Simulation summary

1. ZrCuSiAs-type LaMnAsO [P4/nmm]: r²SCAN, averaged at 300 K mean hole effective mass m_h* 0.72 mₑ
2. tetragonal KLiSn₄Te₅ [I4̄, #82]: PBE, averaged at 300 K mean hole effective mass m_h* 0.37 mₑ
3. tetragonal La₂ZnO₄ [I4/mmm, #139]: r²SCAN, averaged at 300 K mean hole effective mass m_h* 0.71 mₑ
4. tetragonal PbLa₂S₄ [I4̄2d, #122]: a calculation of effective masses (r²SCAN on HSE06's structure, without spin-orbit coupling) mean hole effective mass m_h* 1.47 mₑ, electron effective mass for density of states calculations 1.07 mₑ, electron effective mass in the lightest direction 0.42 mₑ, electron effective mass in the heaviest direction 0.99 mₑ, interband spacing to the next-higher band at the electron band edge 0.59 eV, hole density-of-states effective mass 4.55 mₑ
5. monoclinic PbSnI₄ [C2/m, #12]: r²SCAN, averaged at 300 K mean hole effective mass m_h* 1.02 mₑ
6. double perovskite Ba2ScTaO6 [Fm-3m]: a calculation of effective masses (r²SCAN on HSE06's structure, without spin-orbit coupling) mean hole effective mass m_h* 2.09 mₑ, electron effective mass for density of states calculations 2.14 mₑ, electron effective mass in the lightest direction 0.66 mₑ, electron effective mass in the heaviest direction 0.66 mₑ, interband spacing to the next-higher band at the electron band edge 0.00 eV, hole density-of-states effective mass 6.98 mₑ
7. tetragonal Li₄Cu₂SbAs [I4̄2d, #122]: r²SCAN, averaged at 300 K mean hole effective mass m_h* 0.26 mₑ
8. LuSI [Pmmn]: a calculation of effective masses (r²SCAN on HSE06+D3's structure, without spin-orbit coupling) mean hole effective mass m_h* 0.79 mₑ, electron effective mass for density of states calculations 0.86 mₑ, electron effective mass in the lightest direction 0.34 mₑ, electron effective mass in the heaviest direction 1.41 mₑ, interband spacing to the next-higher band at the electron band edge 0.48 eV, hole density-of-states effective mass 1.59 mₑ
9. monoclinic MoO₃ [Cm, #8]: r²SCAN+D4, averaged at 300 K mean hole effective mass m_h* 1.79 mₑ
10. orthorhombic SrCu₂GeSe₄ [Ama2, #40]: r²SCAN, averaged at 300 K mean hole effective mass m_h* 1.046 mₑ
11. orthorhombic Th₂PON [Amm2, #38]: r²SCAN, averaged at 300 K mean hole effective mass m_h* 0.56 mₑ
12. tetragonal CuFeSe₂ [I4̄2d, #122]: r²SCAN, averaged at 300 K mean hole effective mass m_h* 0.81 mₑ
13. KFeSeS [C2]: r²SCAN, averaged at 300 K mean hole effective mass m_h* 1.26 mₑ
14. In3AsSe3 [Cm]: r²SCAN+rVV10, averaged at 300 K mean hole effective mass m_h* 0.44 mₑ
15. hexagonal LuHS [P6₃/mmc, #194]: r²SCAN+D4, averaged at 300 K mean hole effective mass m_h* 0.25 mₑ
16. trigonal Si₅H₃Cl [P3, #143]: a calculation of effective masses (r²SCAN on HSE06+D3's structure, without spin-orbit coupling) mean hole effective mass m_h* 0.73 mₑ, electron effective mass for density of states calculations 3.33 mₑ, electron effective mass in the lightest direction 0.24 mₑ, electron effective mass in the heaviest direction 48.57 mₑ, interband spacing to the next-higher band at the electron band edge 0.86 eV, hole density-of-states effective mass 1.57 mₑ
17. monoclinic Rb₂MnVBr₆ [P2₁/c, #14]: r²SCAN+U+rVV10, averaged at 300 K mean hole effective mass m_h* 4.80 mₑ
18. Ca6SiN2Se [Cmmm]: a calculation of effective masses (r²SCAN on HSE06's structure, without spin-orbit coupling) mean hole effective mass m_h* 0.34 mₑ, electron effective mass for density of states calculations 0.36 mₑ, electron effective mass in the lightest direction 0.18 mₑ, electron effective mass in the heaviest direction 0.89 mₑ, interband spacing to the next-higher band at the electron band edge 0.13 eV, hole density-of-states effective mass 0.43 mₑ
19. PbS2 [I4/mcm]: r²SCAN, averaged at 300 K mean hole effective mass m_h* 0.21 mₑ
20. MgIn2O4 [Imma]: a calculation of effective masses (r²SCAN on HSE06's structure, without spin-orbit coupling) mean hole effective mass m_h* 3.13 mₑ, electron effective mass for density of states calculations 0.25 mₑ, electron effective mass in the lightest direction 0.25 mₑ, electron effective mass in the heaviest direction 0.26 mₑ, interband spacing to the next-higher band at the electron band edge 3.09 eV, hole density-of-states effective mass 3.66 mₑ
21. h-MgO [P63/mmc]: a calculation of effective masses (r²SCAN on HSE06's structure, without spin-orbit coupling) mean hole effective mass m_h* 1.07 mₑ, electron effective mass for density of states calculations 0.38 mₑ, electron effective mass in the lightest direction 0.37 mₑ, electron effective mass in the heaviest direction 0.42 mₑ, interband spacing to the next-higher band at the electron band edge 5.00 eV, hole density-of-states effective mass 1.29 mₑ
22. rock-salt BaSe: r²SCAN+rVV10, averaged at 300 K mean hole effective mass m_h* 0.78 mₑ
23. InTe [C2/m]: r²SCAN+rVV10, averaged at 300 K mean hole effective mass m_h* 0.51 mₑ; vs experiment: InTe (tetragonal, I4/mcm): hole mass 0.26 m_e
24. Sr2OBr2 [Ibam]: r²SCAN+rVV10, averaged at 300 K mean hole effective mass m_h* 4.35 mₑ
25. monoclinic LiCaFeN₂ [P2₁/c, #14]: r²SCAN, averaged at 300 K mean hole effective mass m_h* 1.71 mₑ
26. rhombohedral ZnIn₂GeO₆ [R3, #146]: a calculation of effective masses (r²SCAN on HSE06's structure, without spin-orbit coupling) mean hole effective mass m_h* 3.23 mₑ, electron effective mass for density of states calculations 0.21 mₑ, electron effective mass in the lightest direction 0.22 mₑ, electron effective mass in the heaviest direction 0.22 mₑ, interband spacing to the next-higher band at the electron band edge 3.95 eV, hole density-of-states effective mass 5.53 mₑ
27. monoclinic WS₄ [Cm, #8]: r²SCAN+D4, averaged at 300 K mean hole effective mass m_h* 1.46 mₑ
28. Y2Br2Cl [C2/m]: a calculation of effective masses (r²SCAN on HSE06+D3's structure, without spin-orbit coupling) mean hole effective mass m_h* 4.54 mₑ, electron effective mass for density of states calculations 3.25 mₑ, smallest principal electron effective mass from r2SCAN 0.91 mₑ, electron effective mass in the heaviest direction 9.24 mₑ, interband spacing to the next-higher band at the electron band edge 0.36 eV, hole density-of-states effective mass 8.05 mₑ
29. tetragonal Cu₂FeGaTe₄ [P4̄m2, #115]: r²SCAN+rVV10, averaged at 300 K mean hole effective mass m_h* 0.83 mₑ
30. rhombohedral Bi₂MnTe₄ [R3̄m, #166]: r²SCAN+rVV10, averaged at 300 K mean hole effective mass m_h* 0.65 mₑ
31. Tl3SbS3 [R3m]: r²SCAN, averaged at 300 K mean hole effective mass m_h* 0.87 mₑ; vs experiment: hole mass 0.88 m_e (heavy holes, 10 K, from exciton line shapes in wavelength-modulated reflection)
32. orthorhombic SbSeI [Pnma, #62]: a calculation of effective masses (r²SCAN on HSE06+D3's structure, without spin-orbit coupling) mean hole effective mass m_h* 0.94 mₑ, electron effective mass for density of states calculations 0.92 mₑ, smallest principal electron effective mass from r2SCAN 0.20 mₑ, electron effective mass in the heaviest direction 0.83 mₑ, interband spacing to the next-higher band at the electron band edge 0.19 eV, hole density-of-states effective mass 3.00 mₑ